Computed values

Zn$_2$MgO$_3$(11-20) surface (space group P-3m1, trigonal), 9.0 Å thick film | HISS | ionization energy 6.31 eV
At (space group Cmce), sheet, 3 layers | rVV10 | ionization energy 5.64 eV
Al$_2$InSb$_3$(010) surface (space group Cc, monoclinic), 20.0 Å thick film | HSE06 hybrid DFT | ionization energy 5.09 eV
Bi$_2$Ba$_4$S(010) surface (space group C2/m, monoclinic), 9.6 Å thick film | r2SCAN+SOC | ionization energy 2.13 eV
HfTeSe4 (space group P2/m), sheet, 1 layer | LAK | ionization energy 5.67 eV
CdCa$_2$AsSb(100) surface (space group Cmc2$_1$, orthorhombic), 6.6 Å thick film | WC | ionization energy 3.81 eV
Ag2CdSiS4 (space group I-42m), (100) surface, 11.0 Å film | DFT (PBEsol) | ionization energy 6.17 eV
PbKF$_2$Br(110) surface (space group Cmcm, orthorhombic), 10.8 Å thick film | r2SCAN meta-GGA | ionization energy 5.59 eV
BiScSb$_2$Se$_6$, V$_\text{Se}^{0}$ (site 6 of 6) in a sheet, supercell of 20 atoms | mTASK (remark: doubtful) | ionization energy 4.92 eV
Zn$_2$CdRb$_2$O$_4$(110) surface (space group C2/m, monoclinic), 9.8 Å thick film | DFT (PBEsol) | ionization energy 4.16 eV
Y4N2S2Se (space group C2/m), (010) surface, 3.8 Å film | DFT (PBEsol) | ionization energy 5.49 eV
Cd2HgTe3 (space group Pmn21), (100) surface, 4.6 Å film | optB88-vdW | ionization energy 5.38 eV
Ga$_2$InTe$_4$(101) surface (space group I-42m, tetragonal), 10.9 Å thick film | DFT (PBEsol) | ionization energy 4.88 eV
AgMgCl$_3$(11-20) surface (space group R-3, rhombohedral), 13.0 Å thick film | DFT-LDA | ionization energy 7.16 eV
RuTlTeO6 (space group P312), (11-20) surface, 10.5 Å film | r2SCAN meta-GGA | ionization energy 5.97 eV
LuH2O2Cl (space group P21/m), (010) surface, 3.5 Å film | r2SCAN+D3(BJ)+SOC | ionization energy 6.94 eV
Ag2SeO4 (space group Fddd), (001) surface, 15.7 Å film | r2SCAN meta-GGA | ionization energy 6.46 eV
Sn$_2$CdO$_2$Br$_2$, N$_\text{O}$ in a sheet, 16.7% N doping | DFT-LDA | ionization energy 6.03 eV
Hf3TiS5Se3, sheet | r2SCAN meta-GGA (remark: doubtful) | ionization energy 6.15 eV
hexagonal Gd$_2$O$_2$S(10-11) surface, 5.9 Å thick film | DFT (PBEsol) | ionization energy 2.07 eV
FrSeO$_2$F(010) surface (space group P2$_1$/m, monoclinic), 16.5 Å thick film | BEEF-vdW | ionization energy 6.69 eV
NiScLaS$_3$(010) surface (space group P2$_1$/m, monoclinic), 5.6 Å thick film | HSE06 hybrid DFT | ionization energy 3.97 eV
ZnSnSSe, sheet | TM (remark: doubtful) | ionization energy 5.68 eV
CdS(11-20) surface (space group R3m, rhombohedral), 6.2 Å thick film | DFT (PBEsol) | ionization energy 6.02 eV; vs observed: CdS (P63mc): ionisation energy 7.26 eV (photoemission)
rock-salt SnTe (space group Fm-3m), (11-20) surface, 17.8 Å film | vdW-DF2 | ionization energy 4.74 eV
galena (PbS) (space group Fm-3m, cubic), (110) face, 8.3 Å thick film | DFT-LDA | ionization energy 4.84 eV; vs observed: PbS (Fm-3m): ionisation energy 5 eV (photoemission threshold)
AgLa$_2$P$_2$O(110) surface (space group C2/m, monoclinic), 12.1 Å thick film | HSE06 hybrid DFT | ionization energy 3.33 eV
K2NiF4-type Ca$_2$SiO$_4$(100) surface, 5.3 Å thick film | r2SCAN meta-GGA | ionization energy 4.04 eV
GaAgSTe(010) surface (space group Cc, monoclinic), 8.4 Å thick film | HISS | ionization energy 6.23 eV
PdGeSe4, sheet | TASK | ionization energy 5.84 eV
Ge$_9$C(100) surface (space group Imm2, orthorhombic), 3.8 Å thick film | HSE06 hybrid DFT | ionization energy 5.26 eV
xenotime-type ScAsO$_4$(110) surface, 9.5 Å thick film | r2SCAN meta-GGA | ionization energy 8.24 eV